DFT results

| formula | space group | system | functional | remark | result | lab value |
|---|---|---|---|---|---|---|
| Mo₃S₂SeTe₃ | #8 | at 6 GPa | LDA | - | calculated bandgap energy 0.36 eV | - |
| BaTe3 | P-421m | - | PBEsol | - | calculated bandgap energy 0.64 eV | - |
| Sn₂AuI₇ | #2 | - | LAK | - | calculated bandgap energy 0.93 eV | - |
| AgHg₂InTe₄ | #121 | - | r²SCAN | doubtful: the gap is so narrow that the bands may be crossed or inverted | calculated Eg^dir 0.018 eV | - |
| CdS | #160 | +0.75% biaxial strain in the (0001) plane | MACE-MPA-0 (machine-learned potential) | - | mean atomic volume 26.6 Å^3/atom | unstrained CdS (F-43m): volume 24.81 Å³/atom (diffraction) |
| LaYPtZn | #38 | - | r²SCAN | - | E_f -0.80 eV per atom | - |
| LaPd₂Al | #166 | - | optB86b-vdW | - | DOS near EF (about ±0.2 eV) 0.518 states/eV per atom; Fermi velocity averaged over the Fermi surface 5.375 10⁵ m/s | - |
| TeO₃ | #167 | -1.5% biaxial strain in the (11-20) plane | optB88-vdW | - | E_strain 4.761 meV per atom; avg. in-plane stress (+ = tension) -3.982 GPa | - |
| Nb₂TiMo | #225 | - | HSE06 | - | E_f 0.01 eV per atom | - |
| MnAl₅ | #189 | +1.5% biaxial strain in the (0001) plane, other dimensions held | r²SCAN | without LO-TO splitting | highest phonon wavenumber at q = 0 (without LO–TO splitting) 412 cm^-1 | - |
| Ga4NP2Sb | P3m1 | -1% uniaxial strain along [1-100] | MACE-MPA-0 (machine-learned potential) | - | E_strain 0.305 meV per atom; uniaxial stress (tension positive) -0.512 GPa | - |
| CdHg2S2Se | R3m | - | mBJ | - | conduction-band effective mass 0.12 m₀ | - |
| CuVN2 | R-3m | - | PBEsol | doubtful: the cell is unstable against strain in DFT | elastic tensor component C11 435.9 GPa; elastic tensor component C12 147.6 GPa; elastic tensor component C13 165.8 GPa; elastic tensor component C33 309.7 GPa; elastic tensor component C44 -112.2 GPa | - |
| Mg₂Sc₆C | #225 | - | HISS | - | DOS near EF (about ±0.2 eV) 0.402 states/eV per atom; Hill-averaged shear modulus GH 47.08 GPa; VRH Young's modulus 113.8 GPa; elastic tensor component C11 98.66 GPa; elastic tensor component C12 48.33 GPa; elastic tensor component C44 71.51 GPa | - |
| NbTi₃C₂N₂ | #139 | on the lattice of HfTi3C2N2 | PBEsol | - | e-ph resistivity at 300 K (I ∥ ab) 22.21 μΩ-cm; e-ph resistivity at 300 K (I ∥ c) 30.27 μΩ-cm; λ 0.663; average distance an electron travels between collisions at 300 K 4.050 nm | - |
| WNb₄ | #2 | - | PBEsol | - | DOS near EF (about ±0.4 eV) 1.151 states/eV per atom | - |